{"formula": "LaHg₃Al", "sg": "#107", "xc": "DFT (r2SCAN)", "atomic volume [Å³/atom]": 24}
{"formula": "ZrSnPtS₆", "sg": "#156", "xc": "r2SCAN+D3(BJ)", "atomic volume [Å³/atom]": 21}
{"formula": "InAl₂N₃", "sg": "#156", "case": "(10-10) plane strained biaxially by +2.25%", "xc": "DFT (PBEsol)", "atomic volume [Å³/atom]": 12}
{"formula": "Mg4SSe2Te", "sg": "P-4m2", "case": "+1.6% uniaxial strain along [110]", "xc": "DFT (r2SCAN)", "atomic volume [Å³/atom]": 27}
{"formula": "GdSF", "sg": "#129", "xc": "SevenNet-l3i5+D3(BJ) (machine-learned potential)", "atomic volume [Å³/atom]": 17, "lab value": "volume 16.75 Å³/atom (diffraction)"}
{"formula": "CaAl2C2", "sg": "P-3m1", "case": "at 8 GPa", "xc": "optPBE-vdW", "atomic volume [Å³/atom]": 12}
{"formula": "LuNi₂Si₂", "sg": "#139", "xc": "HSEsol", "atomic volume [Å³/atom]": 14}
{"formula": "InSn", "sg": "Pm-3m", "xc": "DFT (r2SCAN)", "atomic volume [Å³/atom]": 27}
{"formula": "Ti₂Ir₂NiCuAl₂", "sg": "#115", "xc": "optB86b-vdW", "atomic volume [Å³/atom]": 14}
{"formula": "V₂TaSi₂", "sg": "#127", "xc": "MACE-MPA-0 (machine-learned potential)", "atomic volume [Å³/atom]": 14}
{"formula": "hexagonal ZrO", "sg": "#189", "xc": "DFT (r2SCAN)", "atomic volume [Å³/atom]": 13, "lab value": "ZrO (Fm-3m): volume 12.33 Å³/atom (diffraction)"}
{"formula": "TiNi2", "sg": "Cmcm", "case": "+2% uniaxial strain along [010]", "xc": "HISS", "atomic volume [Å³/atom]": 12}
{"formula": "In3GaN4", "sg": "Pm", "xc": "DFT (PBEsol)", "atomic volume [Å³/atom]": 14}
{"formula": "PbCd₃S₄", "sg": "#8", "xc": "hybrid DFT (HSE06)", "atomic volume [Å³/atom]": 26}
{"formula": "ScNbRu₄", "sg": "#216", "xc": "DFT (r2SCAN)", "atomic volume [Å³/atom]": 16}
{"formula": "HfTa2WO10", "sg": "P4mm", "xc": "CHGNet 0.3.0 (machine-learned potential)", "atomic volume [Å³/atom]": 15}
{"formula": "SrPb₄Se₄S", "sg": "#71", "xc": "r2SCAN+rVV10+SOC", "atomic volume [Å³/atom]": 29}
{"formula": "CdY₂Ag", "sg": "#123", "case": "(001) plane strained biaxially by +2.4%", "xc": "MACE-MPA-0 (machine-learned potential)", "atomic volume [Å³/atom]": 26}
{"formula": "MnNi3Ga2", "sg": "P-3m1", "xc": "DFT (LDA)", "atomic volume [Å³/atom]": 11}
{"formula": "RbYS₂", "sg": "#160", "xc": "PET-OMat-S (machine-learned potential)", "atomic volume [Å³/atom]": 28, "lab value": "RbYS2 (R-3m): volume 26.95 Å³/atom (302 K, diffraction)"}
{"formula": "Ca₃N₂", "sg": "#164", "case": "(10-10) plane strained biaxially by -1.2%", "xc": "r2SCAN+D3(BJ)-ATM", "atomic volume [Å³/atom]": 17}
{"formula": "Sr₂Mg₂SiGe", "sg": "#99", "case": "uniaxial [110] strain of -0.75%", "xc": "DFT (PBEsol)", "atomic volume [Å³/atom]": 25}
{"formula": "GeSiC", "sg": "#156", "case": "at p = 3 GPa", "xc": "r2SCAN+SOC", "atomic volume [Å³/atom]": 14}
{"formula": "Mg₅Zn₂O₇", "sg": "#139", "xc": "PET-MAD-S 1.6+D3(BJ) (machine-learned potential)", "atomic volume [Å³/atom]": 9}